{"formula": "Pa2OsAs", "sg": "R-3m", "xc": "PBEsol, Reuss's bound at 300 K", "Reuss-averaged bulk modulus at 300 K (PBEsol) [GPa]": 128}
{"formula": "tetragonal MoSi₂", "case": "compare: mixture", "measured": "volume 13.42 Å³/atom (diffraction), formation enthalpy -0.455 eV/atom (298 K)", "xc": "DFT (LDA)", "V_LDA [Å³/atom]": 13.06, "energy of formation ΔE_f (DFT-LDA) [eV per atom]": -0.591}
{"formula": "manganese iron selenide Mn₃Fe₂Se₆", "sg": "#157", "xc": "DFT (r2SCAN)", "volumetric mass density [g/cm^3]": 4.46, "E_coh [eV per atom]": 3.74}
{"formula": "iron scandium iridium oxide FeScIrO₆", "sg": "#149", "xc": "r2SCAN+U", "remark": "the magnetic order is undecided", "maximum local magnetic moment [μ_B]": 3.94, "μ_0M_s [T]": 0.00}
{"formula": "zincblende MnSe", "xc": "r2SCAN+rVV10", "maximum local magnetic moment [μ_B]": 4.23, "μ_0M_s [T]": 0.00, "energy by which FM order is favored over the best competing order [meV per magnetic atom]": -148.9}
{"formula": "strontium iron tin oxide Sr₄FeSnO₈", "sg": "#123", "xc": "DFT (r2SCAN)", "volumetric mass density [g/cm^3]": 5.53, "decomposition energy (negative if stable) [meV atom⁻¹]": 19, "E_coh [eV per atom]": 5.27, "DOS(E_F) [per eV per atom]": 0.05}
{"formula": "Ti2Mn3Si", "sg": "P63/mmc", "case": "no spin", "xc": "DFT (r2SCAN)", "volumetric mass density [g/cm^3]": 6.37, "E_coh [eV per atom]": 4.25, "DOS(E_F) [per eV per atom]": 0.91}
{"formula": "magnesium beryllium telluride MgBeTe₂", "sg": "#33", "xc": "r2SCAN+rVV10", "volume per atom [Å³/atom]": 27.5}
{"formula": "Ba₂Sr(O₂)₃", "sg": "#71", "xc": "hybrid DFT (HSE06)", "magnetic moment per atom [μ_B/atom]": 0.00}
{"formula": "Mg₇Ag intermetallic", "sg": "#225", "xc": "DFT (r2SCAN)", "volumetric mass density [g/cm^3]": 2.71, "decomposition energy (negative if stable) [meV atom⁻¹]": 62, "E_coh [eV per atom]": 1.86, "DOS(E_F) [per eV per atom]": 0.46}
{"formula": "CuMn(BO₃)₂", "sg": "#2", "xc": "DFT (r2SCAN)", "maximum local magnetic moment [μ_B]": 2.48, "μ_0M_s [T]": 0.27, "energy by which FM order is favored over the best competing order [meV per magnetic atom]": -15}
{"formula": "YIr₂In₇ intermetallic", "sg": "#139", "xc": "DFT (r2SCAN)", "volumetric mass density [g/cm^3]": 9.39, "decomposition energy (negative if stable) [meV atom⁻¹]": 13, "E_coh [eV per atom]": 3.93, "DOS(E_F) [per eV per atom]": 0.47}
{"formula": "HfWC2", "sg": "R-3m", "xc": "DFT (PBE)", "magnetic moment per atom [μ_B/atom]": 0.00}
{"formula": "copper bromide CuBr₂", "sg": "#122", "measured": "CuBr2 (C2/m): formation enthalpy -33.8 kcal/mol (298 K)", "xc": "r2SCAN+rVV10", "enthalpy of formation [eV per atom]": -0.34}
{"formula": "ZrPH", "sg": "P63/mmc", "xc": "DFT (PBE)", "volume per atom [Å³/atom]": 13.0}
{"formula": "lead mercury sulfide Pb₇Hg₃S₁₀", "sg": "#12", "xc": "r2SCAN+rVV10", "volumetric mass density [g/cm^3]": 7.54, "decomposition energy (negative if stable) [meV atom⁻¹]": 18, "E_coh [eV per atom]": 3.26}
{"formula": "Fe5O8", "sg": "P-1", "xc": "r2SCAN+U", "enthalpy of formation [eV per atom]": -1.56}
{"formula": "barium nickel fluoride BaNiF₄", "sg": "#36", "xc": "hybrid DFT (HSE06)", "theoretical band gap [eV]": 6.18}
{"formula": "Cu₃Al intermetallic", "sg": "#139", "xc": "DFT (r2SCAN)", "bulk modulus K [GPa]": 152}
{"formula": "Th2ZnH4", "sg": "I4/mcm", "xc": "r2SCAN+D4", "volumetric mass density [g/cm^3]": 9.62, "decomposition energy (negative if stable) [meV atom⁻¹]": 49, "DOS(E_F) [per eV per atom]": 0.36}
{"formula": "sodium ruthenium chloride NaRuCl₆", "sg": "#166", "xc": "r2SCAN+rVV10", "magnetic moment per atom [μ_B/atom]": 0.00}
{"formula": "palladium oxide PdO₂", "sg": "#164", "xc": "DFT (r2SCAN)", "enthalpy of formation [eV per atom]": -0.43}
{"formula": "As₂O₃", "sg": "#9", "measured": "As2O3 (phase not stated): band gap 4.0 eV (approximate value)", "xc": "hybrid DFT (HSE06)", "theoretical band gap [eV]": 5.12}
{"formula": "VAu", "sg": "P4/mmm", "xc": "DFT (PBE)", "maximum local magnetic moment [μ_B]": 1.64, "μ_0M_s [T]": 0.00, "magnitude of the spin polarization at the Fermi level [%]": 0.0, "energy by which FM order is favored over the best competing order [meV per magnetic atom]": -86}
{"formula": "manganese vanadium oxide MnV₂O₄", "sg": "#141", "measured": "MnV2O4 (spinel, Fd-3m): saturation moment per atom 0.3 μB (4.2 K)", "xc": "r2SCAN+U+rVV10", "magnetic moment per atom [μ_B/atom]": 0.14}
{"formula": "MgH₂F₄", "sg": "#14", "xc": "rev-vdW-DF2", "enthalpy of formation [eV per atom]": -2.46}
{"formula": "copper nickel titanium selenide Cu₄NiTiSe₄", "sg": "#5", "xc": "r2SCAN+rVV10", "volume per atom [Å³/atom]": 17.5}
{"formula": "YSeF", "sg": "#62", "xc": "DFT (r2SCAN)", "magnetic moment per atom [μ_B/atom]": 0.00}
{"formula": "TaRuP", "sg": "Pnma", "xc": "DFT (r2SCAN)", "volumetric mass density [g/cm^3]": 12.42, "decomposition energy (negative if stable) [meV atom⁻¹]": -58, "E_coh [eV per atom]": 6.72, "DOS(E_F) [per eV per atom]": 0.20}
{"formula": "cesium yttrium zinc telluride CsYZn₃Te₅", "sg": "#160", "xc": "DFT (r2SCAN)", "theoretical band gap [eV]": 1.45}
{"formula": "thallium copper zirconium telluride Tl₂Cu₂ZrTe₄", "sg": "#132", "xc": "hybrid DFT (HSE06)", "theoretical E_g (direct) [eV]": 1.41}
{"formula": "radium zirconium titanium oxide Ra₂ZrTiO₆", "sg": "#38", "xc": "PBEsol, quasi-harmonic to first order", "PBEsol coefficient of linear thermal expansion (CLTE) at 300 K, averaged over the three axes [×10⁻⁶ K⁻¹]": 9.0, "linear thermal expansivity α averaged from 300 K to 1000 K using the PBEsol functional [×10⁻⁶ K⁻¹]": 9.8, "PBEsol Grüneisen parameter γ at 300 K": 1.46, "PBEsol thermal pressure coefficient at 300 K [MPa/K]": 3.48}